formula; space group; case; method; remark; result; observed
Li2MnF5; C2/c; neutral F vacancy (next to 2 Li and 1 Mn), 32-atom cell; DD-r²SCANH; -; "theoretical largest Eg near the Fermi energy 5.754 eV; theoretical energy gap between occupied and unoccupied states 5.754 eV; net magnetic moment of the simulation cell (spin only) 1 μ_B; highest spin moment of any atom 4.648 μ_B"; -
orthorhombic Fe5Sb3As; #44; -; HSE06 hybrid DFT; -; theoretical energy gap 0.00 eV; -
trigonal Zr4CN3(11-20); #164; 8.0-Å-thick slab; r2SCAN meta-GGA; -; DOS within ~0.2 eV of EF 0.554 states/eV per atom; -
Ba2NiGe; R3m; (11-20) surface, 4.3 Å film; HSE06 hybrid DFT; -; WF 2.49 eV; -
tetragonal HfZr12Al3 intermetallic; #123; neutral Zr vacancy (site 1 of 5), supercell of 32 atoms; HSE06 hybrid DFT; -; DOS within ~0.4 eV of EF 0.820 states/eV per atom; -
trigonal La3Cu8Zn intermetallic; #156; neutral La vacancy (next to 12 Cu, 1 La and 3 Zn), 36-atom supercell, elemental reference states; r2SCAN meta-GGA; doubtful: a reported test of magnetic order or of stability may not show what is said of it; formation energy 1.27 eV; -
tetragonal HgCd2S2Te(100); #119; 8.6-Å-thick slab; vdW-DF3-opt1; doubtful: it includes the strain energy of another functional's geometry; surface energy per unit area 0.36 J/m2; -
tetragonal Ca2GaBi4 intermetallic; #139; neutral Ca vacancy, 28-atom supercell, elemental reference states; HSE06 hybrid DFT; doubtful: it includes the strain energy of another functional's geometry; formation energy 2.39 eV; -
hexagonal potassium manganese telluride (K6MnTe4); #186; neutral antisite Mn on the Te sublattice (7-fold site), supercell of 44 atoms; r²SCAN+rVV10; doubtful: the moment doesn't fit the electron count, so bands are partly filled on this k-mesh; "net magnetic moment of the simulation cell (spin only) 23.5 μ_B; highest spin moment of any atom 4.516 μ_B"; -
Ge8SiC; Imm2; Sb substituting for Si, 1 in 5; SevenNet-0 (machine-learned potential); doubtful: it relaxed to a cell whose proportions differ from the given one's by over 8%; substitution energy E_sub 0.58 eV; -
tetragonal V4Co5 intermetallic; #139; -; MEAM (force field); -; mean atomic volume 11.7 Å^3/atom; -
monoclinic Ag8AlGa5 intermetallic; #6; -; HSE06 hybrid DFT; -; mean atomic volume 17.4 Å^3/atom; -
Mo2RuNi; I4/mmm; (100) surface, 5.7 Å film; HISS; doubtful: it includes the strain energy of another functional's geometry; surface energy per unit area 3.38 J/m2; -
orthorhombic indium gallium nitride (In2Ga3N5); #44; Cd at the Ga position (site 2 of 2), 1-in-9 replacement; DFT-LDA; doubtful; "net magnetic moment of the simulation cell (spin only) 0.003 μ_B; highest spin moment of any atom 0.000 μ_B"; -
orthorhombic Ga3In3As5Sb; #25; Zn at the In position (next to 4 As), 1-in-6 replacement; PET-OMAD-S (machine-learned potential); -; substitution energy E_sub 0.27 eV; -
cubic Mn4Be3Si3O12S; #218; -; DFT (PBEsol); not the ground state; mean atomic volume 12.2 Å^3/atom; volume = 12.14 Å³/atom (diffraction)
CoPS; Pca21; -; HSE06 hybrid DFT; -; theoretical direct band gap 2.547 eV; -
monoclinic cadmium zinc sulfide (Cd3Zn2S5); #5; (100) facet, 13.4-Å-thick slab; DFT-LDA; -; theoretical energy gap 1.00 eV; -
tetragonal hafnium tantalum antimonide (HfTa4Sb4); #87; -; r2SCAN meta-GGA; -; "DOS within ~0.4 eV of EF 0.448 states/eV per atom; ΔE_mix vs. I4/m Hf5Sb4 and I4/m Ta5Sb4 52.30 meV/atom"; -
γ-Y2Si2O7; #14; Sb at the Si position, 1-in-8 replacement; TM; doubtful: it includes the strain energy of another functional's geometry; substitution energy E_sub 6.14 eV; -
celestine (SrSO4); Pnma; Se substituting for S, 25% Se; HSE06 hybrid DFT; -; "theoretical largest Eg near the Fermi energy 6.785 eV; theoretical energy gap between occupied and unoccupied states 6.785 eV"; -
tetragonal Sn4GeTe5(100); #79; 9.8-Å-thick slab; HSE12; -; ionization energy 4.65 eV; -
rhombohedral magnesium lead sulfide (MgPb3S4); #166; (11-20) facet, 4.0-Å-thick slab; DFT-LDA; doubtful: it includes the strain energy of another functional's geometry; surface energy per unit area 0.36 J/m2; -
tetragonal zirconium iron silicide (Zr2FeSi2); #127; (100) facet, 9.2-Å-thick slab; optB88-vdW; -; DOS within ~0.2 eV of EF 0.721 states/eV per atom; -
RhMnSe4; P2/m; sheet, 2 layers; r²SCAN+rVV10; -; cleaving energy 0.51 J/m2; -
tetragonal SrCo2Ga2 intermetallic; #139; (100) facet, 8.3-Å-thick slab; mBEEF; doubtful: it includes the strain energy of another functional's geometry; surface energy per unit area 1.00 J/m2; -
orthorhombic Cu8Au intermetallic; #71; -; EAM (force field); -; compression modulus 113 GPa; -
hexagonal tantalum niobium vanadium nitride (Ta2NbVN4); #187; -; r2SCAN meta-GGA; -; "cell length a 2.903 Å; c-axis lattice parameter 11.28 Å; density 11.34 g cm⁻³; average nearest-neighbor distance 2.178 Å; minimum atomic pair distance r_min 2.126 Å"; -
cubic lithium zirconium cobalt germanide (LiZrCoGe); #216; neutral antisite Co on the Li sublattice, 32-atom supercell, elemental reference states; MACE-MPA-0+D3(BJ) (machine-learned potential); -; formation energy 1.15 eV; -
trigonal scandium hafnium nitride (Sc2Hf3N4); #164; (10-10) facet, 5.5-Å-thick slab; r2SCAN meta-GGA; -; surface energy per unit area 2.80 J/m2; -
TiGe2; P6222; (11-20) surface, 10.6 Å film; r2SCAN meta-GGA; -; "average nearest-neighbor distance 2.608 Å; vertical distance between the film's topmost and bottommost nuclei 9.607 Å; minimum atomic pair distance r_min 2.563 Å"; -
trigonal Zn4Cd4Se7Te; #156; -; PET-OMat-S (machine-learned potential); -; "GH 17.93 GPa; Young's modulus E in the Hill approximation 47.63 GPa; elastic stiffness coefficient c11 67.88 GPa; elastic stiffness coefficient c12 34.28 GPa; elastic stiffness coefficient c13 30.99 GPa; elastic stiffness coefficient c33 90.42 GPa"; -